r²SCAN-L run on Sc2SnTe4 (Cmmm) finished: volume = 29.8 Å³/atom
MACE-MPA-0 (machine-learned potential) run on Sn₆Si₃Ge (R3m), +0.5% uniaxial deformation along [11-20] finished: volume = 29.1 Å³/atom
PBEsol run on IrRhCdAl (F-43m) finished: volume = 14.8 Å³/atom
HSE06 run on Nb4Ru (I4/m) finished: volume = 16.8 Å³/atom
MACE-MPA-0 (machine-learned potential) run on Ti₃ReNi₂ (P4/mmm), +1.5% uniaxial deformation along [100] finished: volume = 14.2 Å³/atom
WC run on CsCl-type AuMg, biaxial ε∥ = +0.75%, (001) plane finished: volume = 17.7 Å³/atom; vs measured: unstrained AuMg (Pm-3m): volume = 17.31 Å³/atom (diffraction)
r²SCAN+D3(BJ) run on SrAlSnH (P3m1) finished: volume = 22.0 Å³/atom
LDA run on ZnGa₄As₄S (R3m) finished: volume = 21.6 Å³/atom
HSE06 run on MgZn2In2O6 (R3m) finished: volume = 12.7 Å³/atom
PET-MAD-S 1.6 (machine-learned potential) run on Hg₂Mg₂Se₃Te (P-4m2), biaxial ε∥ = -1.6%, (100) plane finished: volume = 28.9 Å³/atom
EAM (force field) run on Cu₃Al₅ (Cmm2) finished: volume = 15.1 Å³/atom
PET-MAD-S 1.6 (machine-learned potential) run on Ag₂Cu₃Al₂ (C2/m), -2% uniaxial deformation along [001] finished: volume = 13.9 Å³/atom